First-principles data

crystal & space group & method & remark & result & experiment \\
\hline
Pb$_2$(SeO$_4$)F$_2$ & #15 & r²SCAN & - & dν/dP of the highest-wavenumber mode 3.2 cm-1/GPa; mode gamma of the highest-energy phonon 0.24; bulk modulus (K) 64 GPa & - \\
anti-bixbyite magnesium nitride & - & r²SCAN & - & dν/dP of the highest-wavenumber mode 6.2 cm-1/GPa; mode gamma of the highest-energy phonon 1.19; γ$_{min}$ for phonon modes with ω ≥ 50 cm-1 0.15; bulk modulus (K) 119 GPa & - \\
CsK$_2$Yb(PO$_4$)$_2$ & #164 & r²SCAN & - & dν/dP of the highest-wavenumber mode 10.2 cm-1/GPa; mode gamma of the highest-energy phonon 0.51; γ$_{min}$ for phonon modes with ω ≥ 50 cm-1 0.16; bulk modulus (K) 57 GPa & - \\
SCBO & #121 & r²SCAN & - & dν/dP of the highest-wavenumber mode 5.9 cm-1/GPa; mode gamma of the highest-energy phonon 0.26; γ$_{min}$ for phonon modes with ω ≥ 50 cm-1 -0.7; bulk modulus (K) 61 GPa & - \\
S & P3221 & r²SCAN+rVV10 & - & dν/dP of the highest-wavenumber mode 3.1 cm-1/GPa; mode gamma of the highest-energy phonon 0.08; γ$_{min}$ for phonon modes with ω ≥ 50 cm-1 -0.13; bulk modulus (K) 13 GPa & S (orthorhombic, Fddd): bulk modulus = 7.7 GPa \\
AgTe$_3$ & #229 & r²SCAN+rVV10 & - & dν/dP of the highest-wavenumber mode 7.8 cm-1/GPa; mode gamma of the highest-energy phonon 3.80; γ$_{min}$ for phonon modes with ω ≥ 50 cm-1 1.9; bulk modulus (K) 59 GPa & - \\
Zr3NbC4 & R-3m & r²SCAN & - & dν/dP of the highest-wavenumber mode 3.1 cm-1/GPa; mode gamma of the highest-energy phonon 1.14; γ$_{min}$ for phonon modes with ω ≥ 50 cm-1 1.14; bulk modulus (K) 250 GPa & - \\
EuIrGe2 & Cmcm & r²SCAN & - & dν/dP of the highest-wavenumber mode 4.4 cm-1/GPa; mode gamma of the highest-energy phonon 1.70; γ$_{min}$ for phonon modes with ω ≥ 50 cm-1 0.0; bulk modulus (K) 98 GPa & - \\
CaCu2O3 & Pmmn & r²SCAN & - & dν/dP of the highest-wavenumber mode 2.7 cm-1/GPa; mode gamma of the highest-energy phonon 0.27; γ$_{min}$ for phonon modes with ω ≥ 50 cm-1 -0.8; bulk modulus (K) 65 GPa & - \\
CaAu$_3$Al$_7$ & #167 & r²SCAN & - & dν/dP of the highest-wavenumber mode 6.6 cm-1/GPa; mode gamma of the highest-energy phonon 1.90; γ$_{min}$ for phonon modes with ω ≥ 50 cm-1 0.2; bulk modulus (K) 100 GPa & - \\
In$_2$TeSe$_2$ & #109 & r²SCAN+rVV10 & - & dν/dP of the highest-wavenumber mode 8.2 cm-1/GPa; mode gamma of the highest-energy phonon 0.63; γ$_{min}$ for phonon modes with ω ≥ 50 cm-1 -0.2; bulk modulus (K) 18 GPa & - \\
NiTi$_3$S$_6$ & #163 & r²SCAN & - & dν/dP of the highest-wavenumber mode 5.0 cm-1/GPa; mode gamma of the highest-energy phonon 0.84; γ$_{min}$ for phonon modes with ω ≥ 50 cm-1 0.75; bulk modulus (K) 68 GPa & - \\
perovskite gadolinium orthogallate & - & r²SCAN & - & dν/dP of the highest-wavenumber mode 6.1 cm-1/GPa; mode gamma of the highest-energy phonon 1.76; γ$_{min}$ for phonon modes with ω ≥ 50 cm-1 0.42; bulk modulus (K) 196 GPa & - \\
LuAP & #62 & r²SCAN & - & dν/dP of the highest-wavenumber mode 4.9 cm-1/GPa; mode gamma of the highest-energy phonon 1.49; γ$_{min}$ for phonon modes with ω ≥ 50 cm-1 0.67; bulk modulus (K) 221 GPa & - \\
LiSmGe & #189 & r²SCAN & - & dν/dP of the highest-wavenumber mode 7.4 cm-1/GPa; mode gamma of the highest-energy phonon 1.21; γ$_{min}$ for phonon modes with ω ≥ 50 cm-1 0.4; bulk modulus (K) 60 GPa & - \\
pyrite-type ruthenium dioxide & - & r²SCAN & - & dν/dP of the highest-wavenumber mode 3.5 cm-1/GPa; mode gamma of the highest-energy phonon 1.50; bulk modulus (K) 264 GPa & bulk modulus = 399 GPa (cubic Pa-3) \\
Co(C$_{10}$H$_8$N$_2$)(C$_2$O$_4$) & #5 & r²SCAN+rVV10 & - & dν/dP of the highest-wavenumber mode 6.1 cm-1/GPa; mode gamma of the highest-energy phonon 0.04; γ$_{min}$ for phonon modes with ω ≥ 50 cm-1 -0.5; bulk modulus (K) 20 GPa & - \\
chromium trioxide & #40 & r²SCAN+rVV10 & - & dν/dP of the highest-wavenumber mode 1.0 cm-1/GPa; mode gamma of the highest-energy phonon 0.02; γ$_{min}$ for phonon modes with ω ≥ 50 cm-1 -0.21; bulk modulus (K) 20 GPa & - \\
V3Co20B6 & Fm-3m & r²SCAN & - & dν/dP of the highest-wavenumber mode 4.3 cm-1/GPa; mode gamma of the highest-energy phonon 1.73; γ$_{min}$ for phonon modes with ω ≥ 50 cm-1 0.9; bulk modulus (K) 238 GPa & - \\
HfGeS & P4/nmm & r²SCAN & - & dν/dP of the highest-wavenumber mode 2.9 cm-1/GPa; mode gamma of the highest-energy phonon 1.27; γ$_{min}$ for phonon modes with ω ≥ 50 cm-1 0.9; bulk modulus (K) 133 GPa & - \\
Al$_7$C$_3$N$_3$ & #186 & r²SCAN & - & dν/dP of the highest-wavenumber mode 4.7 cm-1/GPa; mode gamma of the highest-energy phonon 0.98; γ$_{min}$ for phonon modes with ω ≥ 50 cm-1 -0.24; bulk modulus (K) 181 GPa & - \\
tricopper silicide & #59 & r²SCAN & - & dν/dP of the highest-wavenumber mode 3.8 cm-1/GPa; mode gamma of the highest-energy phonon 1.96; γ$_{min}$ for phonon modes with ω ≥ 50 cm-1 1.79; bulk modulus (K) 163 GPa & - \\
Fe$_2$Co$_3$Ge & #164 & r²SCAN & - & dν/dP of the highest-wavenumber mode 2.6 cm-1/GPa; mode gamma of the highest-energy phonon 2.00; γ$_{min}$ for phonon modes with ω ≥ 50 cm-1 0.85; bulk modulus (K) 205 GPa & - \\
InGa$_2$MoO$_6$ & #15 & r²SCAN+U & - & dν/dP of the highest-wavenumber mode 4.9 cm-1/GPa; mode gamma of the highest-energy phonon 1.15; γ$_{min}$ for phonon modes with ω ≥ 50 cm-1 -1.5; bulk modulus (K) 170 GPa & - \\
Fe$_3$SnGe & #166 & r²SCAN & - & dν/dP of the highest-wavenumber mode 5.1 cm-1/GPa; mode gamma of the highest-energy phonon 1.79; bulk modulus (K) 99 GPa & - \\
Ba$_2$FeReO$_6$ & #139 & r²SCAN+U & In frozen waves, with the same functional and other k-points, the mode nearest to the one at 408 cm⁻¹ lies at 391, so that frequency is doubtful & dν/dP of the highest-wavenumber mode 3.4 cm-1/GPa; mode gamma of the highest-energy phonon 0.60; γ$_{min}$ for phonon modes with ω ≥ 50 cm-1 0.52; bulk modulus (K) 135 GPa & Ba2FeReO6 (Fm-3m): bulk modulus = 152 GPa (powder, 295 K, synchrotron XRD in a diamond anvil cell to about 30 GPa) \\
Dy$_2$Fe$_2$Si$_2$C & #12 & r²SCAN & - & dν/dP of the highest-wavenumber mode 5.1 cm-1/GPa; mode gamma of the highest-energy phonon 0.66; γ$_{min}$ for phonon modes with ω ≥ 50 cm-1 0.66; bulk modulus (K) 108 GPa & - \\
Y2TeO6 & P212121 & r²SCAN & - & dν/dP of the highest-wavenumber mode 5.8 cm-1/GPa; mode gamma of the highest-energy phonon 1.08; γ$_{min}$ for phonon modes with ω ≥ 50 cm-1 0.16; bulk modulus (K) 141 GPa & - \\
Ti$_4$V$_2$O$_9$ & #9 & r²SCAN+U & - & dν/dP of the highest-wavenumber mode 2.4 cm-1/GPa; mode gamma of the highest-energy phonon 0.70; γ$_{min}$ for phonon modes with ω ≥ 50 cm-1 -0.1; bulk modulus (K) 197 GPa & - \\
Rb$_2$TeSe$_2$ & #36 & r²SCAN+rVV10 & - & dν/dP of the highest-wavenumber mode -0.1 cm-1/GPa; mode gamma of the highest-energy phonon -0.01; γ$_{min}$ for phonon modes with ω ≥ 50 cm-1 -0.81; bulk modulus (K) 18 GPa & - \\
TiS2 & R-3m & r²SCAN+rVV10 & - & dν/dP of the highest-wavenumber mode 1.9 cm-1/GPa; mode gamma of the highest-energy phonon 0.12; γ$_{min}$ for phonon modes with ω ≥ 50 cm-1 0.12; bulk modulus (K) 25 GPa & TiS2 (P-3m1): bulk modulus = 45.9 GPa (by x-ray diffraction under pressure) \\
monoclinic niobium ditelluride & #12 & r²SCAN+rVV10 & - & dν/dP of the highest-wavenumber mode 3.1 cm-1/GPa; mode gamma of the highest-energy phonon 0.42; γ$_{min}$ for phonon modes with ω ≥ 50 cm-1 0.42; bulk modulus (K) 37 GPa & - \\